crystal, symmetry, case, functional, remark, result, measured
BiBr3, P-31m, "Te substituting for Br, 8.33% Te", PBE0@PBE, doubtful, calculated widest band gap in the vicinity of the Fermi level 2.034 eV, -
monoclinic Si7Ge, Cm, "neutral silicon-on-germanium antisite, 32-atom host supercell", PBE0@PBE, -, calculated widest band gap in the vicinity of the Fermi level 1.589 eV; calculated gap between the highest occupied and lowest unoccupied levels 1.589 eV, -
cubic Mg2OsH6 (magnesium osmium hydride), Fm-3m, "sodium on the magnesium site, 1 out of 16", PBEsol, -, calculated widest band gap in the vicinity of the Fermi level 3.123 eV; calculated gap between the highest occupied and lowest unoccupied levels 0.000 eV, -
GaAlAsSb, R3m, -, PBEsol, -, calculated widest band gap in the vicinity of the Fermi level 0.383 eV; calculated gap between the highest occupied and lowest unoccupied levels 0.383 eV, -
2H-SiGe, -, -, GFN1-xTB (tight binding), -, calculated widest band gap in the vicinity of the Fermi level 0.457 eV; calculated gap between the highest occupied and lowest unoccupied levels 0.457 eV, "Si0.5Ge0.5 (alloy, amorphous): optical gap 1.45 eV (film, hydrogenated a-Si,Ge:H, about 50 at.% Ge, glow discharge, Tauc plot)"
thenardite (Na2SO4), Fddd, -, MS2, -, calculated widest band gap in the vicinity of the Fermi level 5.728 eV; calculated gap between the highest occupied and lowest unoccupied levels 5.728 eV, -
monoclinic Ga2In3P4As, Cm, "neutral arsenic-on-phosphorus antisite (site 4 of 4), 30-atom host supercell", HSE06@PBE, -, calculated widest band gap in the vicinity of the Fermi level 1.230 eV; calculated gap between the highest occupied and lowest unoccupied levels 1.230 eV, -
MoW2S3Se3, -, "chlorine on the sulfur site (site 2 of 3) in a sheet, 1 out of 9", PBEsol, -, calculated widest band gap in the vicinity of the Fermi level 1.341 eV; calculated gap between the highest occupied and lowest unoccupied levels 0.093 eV, -
rhombohedral KLaCl4 (potassium lanthanum chloride), R-3m, "neutral chlorine vacancy (10-fold site), 24-atom host supercell", HSE06@PBE, -, calculated widest band gap in the vicinity of the Fermi level 5.349 eV; calculated gap between the highest occupied and lowest unoccupied levels 1.415 eV; total magnetization of the cell 1 Bohr magnetons; maximum local spin moment 0.104 Bohr magnetons, -
rhombohedral ScIn2AlO6 (scandium indium aluminum oxide), R3, "neutral scandium-on-indium antisite (site 1 of 2), 40-atom host supercell", PBEsol, -, calculated widest band gap in the vicinity of the Fermi level 3.010 eV; calculated gap between the highest occupied and lowest unoccupied levels 3.010 eV, -
orthorhombic Mo2S3Se, Pmn2_1, -, GFN1-xTB (tight binding), doubtful: it relaxed to a cell whose proportions differ from the given one's by over 8%, calculated widest band gap in the vicinity of the Fermi level 0.739 eV; calculated gap between the highest occupied and lowest unoccupied levels 0.739 eV, "Mo2S3Se (alloy, P63/mmc): optical gap 1.79 eV (1 layer, photoluminescence)"
Ga2S2Te, I41md, "neutral Te vacancy, 30-atom cell", HSE06@PBE, -, calculated widest band gap in the vicinity of the Fermi level 2.648 eV; calculated gap between the highest occupied and lowest unoccupied levels 2.648 eV, -
trigonal LuAl3N4 (lutetium aluminum nitride), P3m1, "cadmium on the aluminum site (site 3 of 3), Cd doping level: 16.7%", HSE06, doubtful, calculated widest band gap in the vicinity of the Fermi level 2.128 eV; total magnetization of the cell 0.120 Bohr magnetons; maximum local spin moment 0.100 Bohr magnetons, -
ilmenite-type TaLiO3, R-3, "tungsten on the tantalum site, W doping level: 25%", PBE, -, calculated widest band gap in the vicinity of the Fermi level 3.568 eV; calculated gap between the highest occupied and lowest unoccupied levels 0.091 eV, undoped TaLiO3 (R3c): band gap 4.7 eV
trigonal LiCaP (lithium calcium phosphide), P31m, "zinc on the lithium site, 1 out of 9", PBEsol, -, calculated widest band gap in the vicinity of the Fermi level 1.290 eV; calculated gap between the highest occupied and lowest unoccupied levels 0.000 eV, -
Li3BS3, Pnma, -, HSE06, -, calculated widest band gap in the vicinity of the Fermi level 4.134 eV; calculated gap between the highest occupied and lowest unoccupied levels 4.134 eV, -
cubic perovskite CdCsF3, Pm-3m, "neutral cesium vacancy, 40-atom host supercell", PBE, -, calculated widest band gap in the vicinity of the Fermi level 3.323 eV; calculated gap between the highest occupied and lowest unoccupied levels 0.000 eV, -
hexagonal ZnS, -, "phosphorus on the sulfur site, P doping level: 12.5%", HSE06, "doubtful: the moment doesn't fit the electron count, so bands are partly filled on this k-mesh", calculated widest band gap in the vicinity of the Fermi level 2.364 eV; calculated gap between the highest occupied and lowest unoccupied levels 0.000 eV; total magnetization of the cell 0.850 Bohr magnetons; maximum local spin moment 0.232 Bohr magnetons, "undoped ZnS (2H, P63mc): band gap 3.91 eV (2 K, gap at Gamma)"
rhombohedral Mg2SSe, R3m, "neutral selenium-on-sulfur antisite (site 2 of 2), 32-atom host supercell", SCAN, -, calculated widest band gap in the vicinity of the Fermi level 3.443 eV; calculated gap between the highest occupied and lowest unoccupied levels 3.443 eV, -
monoclinic Ga2PAs, Pm, "sulfur on the arsenic site (site 1 of 3), 1 out of 6", PBEsol+D3(BJ), -, calculated widest band gap in the vicinity of the Fermi level 0.575 eV; calculated gap between the highest occupied and lowest unoccupied levels 0.000 eV, "undoped Ga2PAs (alloy, F-43m): band gap 2.0 eV (300 K)"
β-Li3PO4, -, "neutral lithium self-interstitial, 32-atom host supercell", r2SCAN, -, calculated widest band gap in the vicinity of the Fermi level 6.448 eV; calculated gap between the highest occupied and lowest unoccupied levels 0.000 eV, "undoped Li3PO4 (Pnma): optical gap 8.16 eV (single crystal, 293 K, optical absorption edge at K = 100 cm-1)"
tetragonal KNaLi2Se2 (potassium sodium lithium selenide), P4mm, "neutral sodium-on-potassium antisite, 24-atom host supercell", PBE, -, calculated widest band gap in the vicinity of the Fermi level 2.106 eV; calculated gap between the highest occupied and lowest unoccupied levels 2.106 eV, -
Mg2GaAl3O8, C2/m, -, SCAN, -, calculated widest band gap in the vicinity of the Fermi level 4.473 eV; calculated gap between the highest occupied and lowest unoccupied levels 4.473 eV, -
trigonal GaAl2N3 (gallium aluminum nitride), P3m1, "neutral gallium-on-aluminum antisite (site 3 of 4), 48-atom host supercell", HSE06@PBE, -, calculated widest band gap in the vicinity of the Fermi level 4.078 eV; calculated gap between the highest occupied and lowest unoccupied levels 4.078 eV, "GaAl2N3 (alloy, P63mc): band gap 4.87 eV (film, optical transmittance and reflectance)"
GeTe, -, "neutral Te vacancy in a sheet, 36-atom cell", HSE06, -, calculated widest band gap in the vicinity of the Fermi level 0.536 eV; calculated gap between the highest occupied and lowest unoccupied levels 0.536 eV, -
orthorhombic Zn4Mg3S3Se4, Imm2, "phosphorus on the selenium site (site 4 of 4), P doping level: 25%", PBEsol, -, calculated widest band gap in the vicinity of the Fermi level 1.472 eV; calculated gap between the highest occupied and lowest unoccupied levels 0.000 eV, -
hexagonal MgZnO2 (magnesium zinc oxide), P-6m2, -, HSE06, -, calculated widest band gap in the vicinity of the Fermi level 2.967 eV; calculated gap between the highest occupied and lowest unoccupied levels 2.967 eV, Mg0.5Zn0.5O (alloy): band gap 4.5 eV (film)
monoclinic Sn3Pb3S5Se, Cm, "neutral sulfur-on-lead antisite (next to 6 S), 36-atom host supercell", r2SCAN0, doubtful, calculated widest band gap in the vicinity of the Fermi level 0.625 eV; calculated gap between the highest occupied and lowest unoccupied levels 0.625 eV, -
trigonal GaAlAs2 (gallium aluminum arsenide), P3m1, -, HSEsol, -, calculated widest band gap in the vicinity of the Fermi level 1.591 eV; calculated gap between the highest occupied and lowest unoccupied levels 1.591 eV, -
1T-HfS2, -, "neutral hafnium self-interstitial, -3% biaxial strain in the (0001) plane, 27-atom supercell", vdW-DF2, -, calculated widest band gap in the vicinity of the Fermi level 0.338 eV; calculated gap between the highest occupied and lowest unoccupied levels 0.000 eV, undoped HfS2 (P-3m1): band gap 1.9 eV
CdZn3Se3Te, Cm, "Sb substituting for Zn (site 1 of 3), 16.7% Sb", PBEsol, -, calculated widest band gap in the vicinity of the Fermi level 0.374 eV; calculated gap between the highest occupied and lowest unoccupied levels 0.000 eV, -
orthorhombic HfSnO4 (hafnium tin oxide), Cmmm, "antimony on the tin site, +3% (001) epitaxial strain ({001} in tetragonal indexing), dopant fraction 1/4", r2SCANh, -, calculated widest band gap in the vicinity of the Fermi level 2.283 eV; calculated gap between the highest occupied and lowest unoccupied levels 0.000 eV, -